Simulation summary

At the PBE level, Hg4Zn4S7Se in P3m1 (-4.5% uniaxial strain along [0001]) shows a V/N of 23 Å³/atom. At the r²SCAN level, MnSe in R-3m (+2% (11-20) biaxial strain) shows a V/N of 20 Å³/atom. Experiment gives unstrained MnSe (P63mc) a volume of 24.70 Å³/atom (diffraction). At the PBEsol level, HfZrS2Se2 in C2 shows a V/N of 30 Å³/atom. At the PET-MAD-S 1.6+D3(BJ) (machine-learned potential) level, GaYN2 in P3m1 shows a V/N of 15 Å³/atom. According to SevenNet-l3i5 (machine-learned potential), NiAl in R-3m (+3% biaxial strain in the (0001) plane) has a V/N of 13 Å³/atom. In the lab, unstrained NiAl (Pm-3m) shows a volume of 11.96 Å³/atom (diffraction). At the PBE+U level, Ag6MnO5 in Cmcm shows a V/N of 14 Å³/atom. At the PBEsol level, CsRbMnHgF6 in I-4m2 shows a V/N of 20 Å³/atom. According to PET-MAD-S 1.6+D3(BJ) (machine-learned potential), Ba3ZrHf2O9 in P4/mmm (under uniaxial strain of +1.5% in the [001] direction) has a V/N of 15 Å³/atom. According to PBEsol, tetragonal PbTiO3 in P4mm has a V/N of 13 Å³/atom. Measurements on it find a volume of 12.67 Å³/atom (158 K, diffraction). According to PBEsol, Fe3Mn in P4/mmm has a V/N of 11 Å³/atom. According to PET-MAD-S 1.6+D3(BJ) (machine-learned potential), MgGaAlSe4 in I-4 has a V/N of 25 Å³/atom. According to PET-MAD-S 1.6 (machine-learned potential), Sr4Bi3 in I-43d has a V/N of 37 Å³/atom. In experiments on Sr4Bi3 (I-43d), the volume is 36.81 Å³/atom (diffraction). According to r²SCAN+D3(BJ), Hg5SSe2Te2 in R3m has a V/N of 31 Å³/atom. According to PET-OMAD-S (machine-learned potential), GeSi3 in Cm (-1% biaxial strain in the (001) plane) has a V/N of 20 Å³/atom. According to PBE, 2H-AlP has a V/N of 21 Å³/atom. At the PBEsol level, ordered Si2.5Ge0.5C2 in Cm (under uniaxial strain of +1% in the [100] direction) shows a V/N of 12 Å³/atom. At the PET-OMAD-S (machine-learned potential) level, ZrTiSiGe in Pmmm shows a V/N of 16 Å³/atom. According to PET-MAD-S 1.6 (machine-learned potential), LaScO3 in R-3c (at 2 GPa) has a V/N of 13 Å³/atom. As measured, LaScO3 (Pnma) at ambient pressure has a volume of 13.31 Å³/atom (diffraction). At the MACE-MPA-0 (machine-learned potential) level, AuCu5I6 in P3m1 (-1% biaxial strain in the (11-20) plane) shows a V/N of 29 Å³/atom. At the CHGNet 0.3.0 (machine-learned potential) level, hexagonal WSi2 shows a V/N of 14 Å³/atom. As measured, WSi2 (I4/mmm) has a volume of 13.48 Å³/atom (diffraction). According to MACE-MPA-0 (machine-learned potential), HfMn2 in P63/mmc has a V/N of 14 Å³/atom. As measured, it has a volume of 14.79 Å³/atom (diffraction). According to r²SCAN, antiperovskite Ca3NBi has a V/N of 23 Å³/atom. Experiment gives Ca3NBi (Pm-3m) a volume of 23.36 Å³/atom (diffraction). According to PET-OMAD-S (machine-learned potential), AuCdSn2 in P-3m1 has a V/N of 24 Å³/atom. At the PET-OMAD-S (machine-learned potential) level, CoTiSn in P63/mmc (+1.5% (10-10) biaxial strain) shows a V/N of 15 Å³/atom. Measurements on unstrained CoTiSn (F-43m) find a volume of 17.97 Å³/atom (diffraction).